DFT results

[r²SCAN+U] KCrOCl4 (space group I4): volume = 27.5 Å³/atom
[DFT (r2SCAN)] RePtAl3 (space group P3m1): volume = 16.1 Å³/atom
[DFT (r2SCAN)] MoO6PbTe (space group #113): volume = 15.6 Å³/atom
[r²SCAN+U] AlBeMnO4 (space group #74): volume = 8.7 Å³/atom
[r²SCAN+U] Cr2F6Li (space group #15): volume = 11.1 Å³/atom
[DFT (r2SCAN)] CuMn7O12 (space group #1): volume = 9.9 Å³/atom
[r²SCAN+rVV10] Al3SbSe4 (space group #11): volume = 26.7 Å³/atom
[r²SCAN+U] Co3O4Zn (space group #6): volume = 11.9 Å³/atom
[r²SCAN+D4] I3Sb (space group #14): volume = 42.5 Å³/atom [measured: I3Sb (R-3): volume = 42.20 Å³/atom (diffraction)]
[DFT (PBE)] L21 AlHfPd2: volume = 16.6 Å³/atom
[DFT (PBEsol)] GeScV (space group #129): volume = 16.6 Å³/atom
[DFT (r2SCAN)] CuS2Sc (space group #62): volume = 18.2 Å³/atom [measured: CuS2Sc (P3m1): volume = 18.40 Å³/atom (diffraction)]
[r²SCAN0] GeO6Si2 (space group #5): volume = 12.8 Å³/atom
[DFT (PBE)] AsOTh (space group #129): volume = 19.3 Å³/atom
[r²SCAN+rVV10] Cu3RuTi6 (space group #99): volume = 14.6 Å³/atom
[r²SCAN+rVV10] SrCaS2 (space group P4/mmm): volume = 25.2 Å³/atom
[PBE+U] LiMn2O6Re (space group #146): volume = 11.3 Å³/atom
[DFT (PBE)] ThCr2Si2-type As2BaPd2: volume = 21.7 Å³/atom
[r²SCANh] TlBa2NbO6 (space group Fm-3m): volume = 14.8 Å³/atom
[DFT (r2SCAN)] Fe2KLiO4 (space group #182): volume = 15.4 Å³/atom
[r²SCAN+rVV10] AsKMn4Te3 (space group #63): volume = 30.2 Å³/atom
[DFT (r2SCAN)] LaMn4Y (space group #216): volume = 21.4 Å³/atom
[DFT (r2SCAN)] LiMo2N5Sc2 (space group #194), no spin: volume = 10.3 Å³/atom
[DFT (PBE)] BiILu2O4 (space group #166): volume = 17.9 Å³/atom